First-principles data

DFT (r2SCAN) gives Cl6 Cu1 K2 Pb1 (space group Fm-3m, no. 225) (remark: doubtful) a density of states within about 0.2 eV of the Fermi energy of 0.184 states/eV per atom.
DFT-PBEsol gives Al3 As2 P1 (space group Cmc2_1, no. 36) (-1.5% uniaxial strain along [010]) a V/N of 21.8 A^3/atom.
DFT-PBE predicts that ordered Sn0.75Si0.25O2 (space group Immm, no. 71) (+2.25% biaxial strain in the (001) plane) has a V/N of 12.0 A^3/atom.
DFT (LDA) gives Fe1 Sb3 Sc5 (space group P6_3/mcm, no. 193) (remark: doubtful: it includes the strain energy of another functional's geometry) a heat of formation of -0.74 eV/atom.
DFT-PBE gives C2 Hf1 Si1 Ta2 (space group P3m1, no. 156) (+3% shear strain between [0001] and [1-100]) a calculated electronic band gap of 0.00 eV.
DFT-PBEsol gives TiAg3 (space group Pm-3m) a V/N of 17.0 A^3/atom.
DFT-PBE predicts that As1 O6 Pb1 Ta1 (space group P312, no. 149) has a lowest ω_opt(Γ) (< 0 if imaginary) of 44.47 cm-1, a relative permittivity εr (electronic contribution, averaged over directions) of 4.917 and a static refractive index n(0) averaged over directions of 2.217.
PET-OMAD-S (machine-learned potential) gives Y2AlSi2 (space group Immm) (+3% uniaxial strain along [010]) a V/N of 20.1 A^3/atom. As measured, unstrained Y2AlSi2 (Immm) has a volume of 20.17 Å³/atom (diffraction).
hybrid DFT (HSE06) predicts that Pb1 S2 Zn1 (space group R-3m, no. 166) (at 4 GPa) has a calculated minimum direct band gap of 1.538 eV.
PET-OMat-S (machine-learned potential) predicts that Fe2PtNi5 (space group Pmmm) (-3% biaxial strain in the (001) plane) has a V/N of 11.3 A^3/atom.
hybrid DFT (HSE06) predicts that Ta2O5 (space group Pmmn) (+2.25% biaxial strain in the (001) plane, other dimensions held) (remark: doubtful: it includes the strain energy of another functional's geometry) has a total energy per atom referenced to zero strain of 25.83 meV atom⁻¹.
DFT-PBE predicts that niobium(V) chloride (NbCl5) (space group Immm, no. 71) has a calculated electronic band gap of 0.00 eV. In the lab, NbCl5 (C2/m) shows a band gap of 2.7 eV.
PW91 gives ordered Hf0.25Ti0.75O2 (space group Cm, no. 8) (-1.5% biaxial strain in the (100) plane, other dimensions held) (remark: doubtful) an electron effective mass of 2.15 mₑ.
DFT (LDA) predicts that ordered Al0.5Ga0.5P (space group P-4m2, no. 115) (-1.5% uniaxial strain along [110]) has a V/N of 19.9 A^3/atom.
GFN1-xTB (tight binding) gives As1 Ga1 In3 N3 (space group P3m1, no. 156) (remark: doubtful: the cell is unstable against strain in DFT) an incompressibility of 70 GPa.
PET-OMAD-S (machine-learned potential) predicts that Ge1 Si2 (space group I-4m2, no. 119) has a lowest ω_opt(Γ) (< 0 if imaginary) of 94.37 cm-1.